According to r²SCAN, BaPd2As2 (P4/mmm) has a mean atomic volume of 22.3 Å³/atom.
At the GGA-PBEsol level, BiMg3Sm (P4/nmm, No. 129) shows a mean atomic volume of 25.1 Å³/atom.
At the r2SCAN+rVV10 level, SnSbTe (P3m1, No. 156) shows a mean atomic volume of 31.8 Å³/atom.
According to r2SCAN+U, iron(II) titanate (FeTiO3) (Cc, No. 9) has a mean atomic volume of 10.5 Å³/atom. In the lab, FeTiO3 (R-3) shows a volume of 10.53 Å³/atom (diffraction).
At the r2SCAN+rVV10 level, Bi3NaS5 (P-1, No. 2) shows a mean atomic volume of 26.0 Å³/atom.
At the r2SCAN+U level, Mg7NiO8 (P4/nmm) shows a mean atomic volume of 9.3 Å³/atom.
At the r2SCAN+rVV10 level, GaAg2Rb3S4 (P21/c, No. 14) shows a mean atomic volume of 29.6 Å³/atom.
According to r2SCAN+U, CuNiMn2O6 (P1) has a mean atomic volume of 9.5 Å³/atom.
According to r2SCAN+rVV10, Sb2Te (P-3m1, No. 164) has a mean atomic volume of 31.4 Å³/atom.
According to r2SCANh, AgCuZnSiTe4 (Pc) has a mean atomic volume of 28.1 Å³/atom.
At the r²SCAN level, Ga10Fe5Ge (P2/m, No. 10) shows a mean atomic volume of 15.5 Å³/atom.
According to r2SCAN+U, CuBa2O3 (Cmcm, No. 63) has a mean atomic volume of 17.0 Å³/atom.
According to r²SCAN, W2ScC3 (C2/m, No. 12) has a mean atomic volume of 10.8 Å³/atom.
At the r²SCAN level, SnNi2Ti2 (P42/mnm, No. 136) shows a mean atomic volume of 14.7 Å³/atom.
According to r2SCANh, Tl2BaO4 (I4/m) has a mean atomic volume of 21.2 Å³/atom.
At the r²SCAN level, TiSr2O3 (Immm, No. 71) shows a mean atomic volume of 15.3 Å³/atom.